{"formula": "Rb2AuF", "sg": "No. 166", "xc": "DFT (PBEsol)", "lowest Γ-point phonon frequency excluding acoustic modes (imaginary reported as negative) [cm-1]": 55.55, "average ε_∞": 3.626, "isotropically averaged refractive index n(λ → ∞)": 1.904, "optical birefringence (extraordinary minus ordinary)": -0.249}
{"formula": "SnPb3F4Br4", "sg": "No. 8", "case": "uniaxially strained by -1.6% along [010]", "xc": "GW (G₀W₀@r2SCAN)", "theoretical electronic band gap [eV]": 3.7}
{"formula": "CsC2N2Br", "sg": "R-3m", "xc": "WC", "E_f [eV atom⁻¹]": 0.1}
{"formula": "Ru7Pd", "sg": "No. 229", "xc": "DFT (r2SCAN)", "lowest Γ-point phonon frequency excluding acoustic modes (imaginary reported as negative) [cm-1]": -264.5}
{"formula": "LiSb3O4Cl2", "sg": "No. 38", "xc": "DFT (r2SCAN)", "average volume per atom [Å3/atom]": 17}
{"formula": "LiTlSSe", "sg": "No. 24", "xc": "TASK", "theoretical electronic band gap [eV]": 1.9}
{"formula": "Zr3VRu4", "sg": "No. 229", "xc": "SevenNet-0 (machine-learned potential)", "Voigt–Reuss–Hill shear modulus [GPa]": 34.00, "aggregate Young's modulus Y (VRH) [GPa]": 96.50, "highest Gamma-point phonon wavenumber of the calculated cell [cm-1]": 177.7, "alloy formation enthalpy from the Pm-3m parent compounds VRu and ZrRu [meV/atom]": 56.35, "VRH Poisson's ratio": 0.419, "v_L (polycrystal) [km/s]": 5.206}
{"formula": "ZrTiRh", "sg": "No. 129", "xc": "hybrid DFT (HSE06)", "lowest Γ-point phonon frequency excluding acoustic modes (imaginary reported as negative) [cm-1]": 93.80}
{"formula": "Ru6ZnSi", "sg": "No. 123", "xc": "DFT (PBEsol)", "bulk modulus B [GPa]": 286}
{"formula": "Al2WMo", "sg": "No. 99", "xc": "DFT (PBEsol)", "bulk modulus B [GPa]": 186}
{"formula": "SrPdSb", "sg": "P-6m2", "xc": "DFT (r2SCAN)", "average volume per atom [Å3/atom]": 27}
{"formula": "Ni3PtN", "sg": "Pm-3m", "xc": "HISS", "theoretical electronic band gap [eV]": 0.0}
{"formula": "B3 aluminum arsenide", "case": "under an applied pressure of 1.5 GPa", "xc": "PBE0@PBE", "theoretical smallest valence-to-conduction band gap at the same k-point [eV]": 3.614, "measured": "AlAs (F-43m) at ambient pressure: smallest direct gap 3.02 eV"}
{"formula": "ZrGaInAl", "sg": "No. 47", "xc": "DFT (r2SCAN)", "electron-phonon resistivity at 300 K [micro-ohm cm]": 22}
{"formula": "Al4NP2Sb", "sg": "No. 115", "case": "biaxial ε_∥ = +0.8%, (110) plane", "xc": "hybrid DFT (HSE06)", "average volume per atom [Å3/atom]": 19}
{"formula": "auricupride (AuCu3)", "xc": "SCAN", "average volume per atom [Å3/atom]": 13, "measured": "volume 13.08 Å³/atom (diffraction)"}